According to r²SCAN+rVV10, Ba3Ge2As4 in P2_1/c has a density of 5.19 g/cm³, an E_compound − E_competing phases of -2 meV/atom and a cohesion energy of 3.97 eV/atom.

At the r²SCAN+U level, Co2(SeO3)F2 in Pnma shows a V/N of 12.2 Å³ per atom. Experiment gives Co2(SeO3)F2 (Pnma) a volume of 12.16 Å³/atom (293 K, diffraction).

At the r2SCAN level, Li4CaZn2 in R-3m shows a density of 2.41 g/cm³, an E_compound − E_competing phases of 57 meV/atom, a cohesion energy of 1.70 eV/atom and a Fermi-level density of states of 0.40 per eV per atom.

At the r2SCAN level, PbCl2-type calcium fluoride shows an E_f of -4.21 eV/atom. In experiments on CaF2 (Fm-3m), the formation enthalpy is -1215 kJ/mol (298.15 K).

At the Boltzmann equation in r²SCAN level, YAG (YAG) shows a r2SCAN BTE coherent share of κ_lat at 300 K of 11.00 %, a max-to-min anisotropy ratio of the phonon thermal conductivity at 300 K from r²SCAN BTE calculations of 1.00, a lattice contribution to the thermal conductivity along the least conducting axis at 300 K, calculated by solving the BTE with the r²SCAN functional of 9.63 W m⁻¹ K⁻¹, a mean phonon Γ/ω at 300 K (r2SCAN BTE) of 1.30 % and a mean phonon thermal conductivity at 300 K calculated with the r2SCAN functional of 9.6 W m⁻¹ K⁻¹. When Y3Al5O12 (Ia-3d) is measured, the thermal conductivity is 13 W/(m K) (undoped host).

At the r2SCAN level, K2NaTlO3 in P2_1/c shows a V/N of 18.7 Å³ per atom.

According to HSE06, MnSnF6 in R-3 (temperature: 300) (remark: without scattering by spins) has a lattice thermal conductivity (LTC) along the highest-LTC direction, HSE06-BTE, 300 K of 1.76 W m⁻¹ K⁻¹, an average lattice thermal conductivity without isotope scattering at 300 K from the Boltzmann transport equation using HSE06 of 1.61 W m⁻¹ K⁻¹, a phonon thermal conductivity along a at 300 K from the BTE with HSE06 force constants of 1.54 W m⁻¹ K⁻¹, a κL along b at 300 K (BTE, HSE06) of 1.54 W m⁻¹ K⁻¹ and a component of the lattice thermal conductivity tensor along c at 300 K (DFT-HSE06, BTE) of 1.76 W m⁻¹ K⁻¹.

At the PBE0 level, ferroelectric lithium tantalate in R3c (remark: without LO-TO splitting) shows a top zone-centre optical mode of 935 1/cm.

At the r2SCAN level, the (11-21) facet of Zr6N in P-31m shows an electron work function of 3.76 eV.

At the HSEsol, of the electrons alone, at long wavelengths level, Zn3Al2Te6 in C2 shows a birefringence of 0.017 and a refractive index of 2.714.

At the r²SCAN+rVV10 level, spinel zinc cobaltite shows a magnetization M of 0.00 μB/atom.

At the Boltzmann equation in r²SCAN, with Al's mass set to 69.7 level, Al2GeTe in I-42d (temperature: 300, mass of: Al, mass: 69.7) shows an average lattice thermal conductivity at 300 K (BTE, r2SCAN) with the atomic mass of one element changed of 13.52 W m⁻¹ K⁻¹, a r2SCAN Boltzmann-transport lattice thermal conductivity κl along the best-conducting direction at 300 K after mass substitution on one element of 13.67 W m⁻¹ K⁻¹, a r2SCAN BTE phonon thermal conductivity κph in the direction of poorest heat conduction at 300 K, with one element assigned a different mass of 13.21 W m⁻¹ K⁻¹, a κ_lat anisotropy ratio (max/min) at 300 K from the r2SCAN phonon BTE with mass substitution on a single element of 1.04, an orientationally averaged lattice thermal conductivity κl at 300 K with monoisotopic elements and mass substitution on one species (Peierls–Boltzmann equation, r2SCAN) of 13.87 W m⁻¹ K⁻¹ and a mean fractional linewidth ⟨Γ/ω⟩ at T = 300 K from the phonon BTE (r2SCAN, one element assigned a different mass) of 0.77 %.

According to r2SCAN, MnN in F-43m has a G-modulus of 38 GPa and a modulus of elasticity in tension of 107 GPa.

At the r²SCAN, from the optical spectrum level, ScHfTi2Sb2 in I4mm shows a ħω_p (Drude) of 1.74 eV.

At the PBEsol level, BaLaBi in I4/mmm shows a V/N of 38.1 Å³ per atom.

According to r2SCAN, the (410) surface of CaCuAs in Pnma has a valence band maximum below the vacuum level of 3.78 eV.